Computed values

We ran r²SCAN on GeSi7O16 [Cmmm] (temperature: 300) and found that its phonon thermal conductivity along the c axis at room temperature from r2SCAN Boltzmann transport calculations is 77.00 W m⁻¹ K⁻¹.
We ran r²SCAN on Nb3Ta5O12 [R3] (temperature: 300, grain: 50) and found that its phonon thermal conductivity along the c axis at room temperature from r2SCAN Boltzmann transport calculations is 14.36 W m⁻¹ K⁻¹ and its fraction of bulk lattice thermal conductivity retained at a grain size of 50 nm at room temperature (r2SCAN) is 31 %.
We ran r²SCAN on Pt2Sm2O7 [Fd-3m] (temperature: 300) and found that its phonon thermal conductivity along the c axis at room temperature from r2SCAN Boltzmann transport calculations is 16.31 W m⁻¹ K⁻¹.
We ran r2SCAN+rVV10 on Be3TeS2 [Cmc21] (temperature: 300) and found that its phonon thermal conductivity along the c axis at room temperature from r2SCAN Boltzmann transport calculations is 35.72 W m⁻¹ K⁻¹.
When Al4Ga2O9 [P-3c1] (temperature: 300) is calculated with r²SCAN, the phonon thermal conductivity along the c axis at room temperature from r2SCAN Boltzmann transport calculations is 17.78 W m⁻¹ K⁻¹.
We ran r²SCAN on CuLi2Sb [F-43m] (temperature: 300) and found that its phonon thermal conductivity along the c axis at room temperature from r2SCAN Boltzmann transport calculations is 3.90 W m⁻¹ K⁻¹.
When chalcopyrite MgSiP2 [I-42d] (temperature: 300) is calculated with r²SCAN, the phonon thermal conductivity along the c axis at room temperature from r2SCAN Boltzmann transport calculations is 26.03 W m⁻¹ K⁻¹.
When rucklidgeite (Bi2PbTe4) [R-3m] (temperature: 300) is calculated with r2SCAN+rVV10, the phonon thermal conductivity along the c axis at room temperature from r2SCAN Boltzmann transport calculations is 0.73 W m⁻¹ K⁻¹.
We ran r2SCAN+rVV10 on MgKBO3 [P2_13] (temperature: 300) and found that its phonon thermal conductivity along the c axis at room temperature from r2SCAN Boltzmann transport calculations is 2.65 W m⁻¹ K⁻¹.
We ran r²SCAN on Ac2O3 [C2/m] (temperature: 300) and found that its phonon thermal conductivity along the c axis at room temperature from r2SCAN Boltzmann transport calculations is 1.56 W m⁻¹ K⁻¹.
Measurements on GaAs (zincblende, F-43m) find a thermal conductivity of 0.44 W/(cm K) (300 K). When wurtzite GaAs (temperature: 300) is calculated with r2SCAN+rVV10, the phonon thermal conductivity along the c axis at room temperature from r2SCAN Boltzmann transport calculations is 37.81 W m⁻¹ K⁻¹ and the isotope effect P = κ_pure/κ_nat − 1 on the lattice thermal conductivity at room temperature in vdW-corrected r2SCAN is 2.0 %.
We ran r²SCAN on Al2ZnGeSb4 [I-42m] (temperature: 300) and found that its phonon thermal conductivity along the c axis at room temperature from r2SCAN Boltzmann transport calculations is 26.69 W m⁻¹ K⁻¹.
In experiments on BeO (P63mc), the thermal conductivity is 270 W/(m K) (substrate ceramic). We ran r²SCAN on zinc-blende BeO (temperature: 300, grain: 20) and found that its phonon thermal conductivity along the c axis at room temperature from r2SCAN Boltzmann transport calculations is 458.46 W m⁻¹ K⁻¹.
We ran r²SCAN on Sr2Ge [Fm-3m] (temperature: 300) and found that its phonon thermal conductivity along the c axis at room temperature from r2SCAN Boltzmann transport calculations is 3.62 W m⁻¹ K⁻¹.
When BeSiAs2 [P-4m2] (temperature: 300) is calculated with r²SCAN, the phonon thermal conductivity along the c axis at room temperature from r2SCAN Boltzmann transport calculations is 125.36 W m⁻¹ K⁻¹.
We ran r²SCAN on CdGe8S [R3m] (temperature: 300) and found that its phonon thermal conductivity along the c axis at room temperature from r2SCAN Boltzmann transport calculations is 7.96 W m⁻¹ K⁻¹ and its lattice thermal conductivity enhancement on isotopic purification at room temperature (r2SCAN) is 8.6 %.
Experimentally, CeO2 (Fm-3m) has a thermal conductivity of 11.5 W/(m K) (ceramic, 310.9 K, bulk density 6.20 g/cm3). We ran r²SCAN on ceria (CeO2) [Fm-3m] (temperature: 300) and found that its phonon thermal conductivity along the c axis at room temperature from r2SCAN Boltzmann transport calculations is 13.96 W m⁻¹ K⁻¹ and its lattice thermal conductivity enhancement on isotopic purification at room temperature (r2SCAN) is 0.2 %.
We ran r2SCAN+rVV10 on CdCuSi3Sb5 [P1] (temperature: 300) and found that its phonon thermal conductivity along the c axis at room temperature from r2SCAN Boltzmann transport calculations is 8.21 W m⁻¹ K⁻¹.
When ScBe2SbO6 [R-3] (temperature: 300) is calculated with r²SCAN, the phonon thermal conductivity along the c axis at room temperature from r2SCAN Boltzmann transport calculations is 17.59 W m⁻¹ K⁻¹ and the r2SCAN-calculated κph/CLTE at room temperature is 5.55 MW/m.
We ran r2SCAN+rVV10 on Be2ZnTe3 [Imm2] (temperature: 300) and found that its phonon thermal conductivity along the c axis at room temperature from r2SCAN Boltzmann transport calculations is 20.35 W m⁻¹ K⁻¹.
When InGa2N3 [Cmc21] (temperature: 300) is calculated with r2SCAN+rVV10, the phonon thermal conductivity along the c axis at room temperature from r2SCAN Boltzmann transport calculations is 76.68 W m⁻¹ K⁻¹ and the isotope effect P = κ_pure/κ_nat − 1 on the lattice thermal conductivity at room temperature in vdW-corrected r2SCAN is 9.3 %.
When Ba2Hf2Ge3O12 [P212121] (temperature: 300) is calculated with r²SCAN, the phonon thermal conductivity along the c axis at room temperature from r2SCAN Boltzmann transport calculations is 0.97 W m⁻¹ K⁻¹.
When CdTe (F-43m) is measured, the thermal conductivity is 7.5 W/(m K) (300 K). When zinc-blende CdTe [F-43m] (temperature: 300) is calculated with r2SCAN+rVV10, the phonon thermal conductivity along the c axis at room temperature from r2SCAN Boltzmann transport calculations is 5.49 W m⁻¹ K⁻¹.
When BeMgO2 [I-42d] (temperature: 300) is calculated with r²SCAN, the phonon thermal conductivity along the c axis at room temperature from r2SCAN Boltzmann transport calculations is 30.05 W m⁻¹ K⁻¹ and the r2SCAN-calculated κph/CLTE at room temperature is 6.82 MW/m.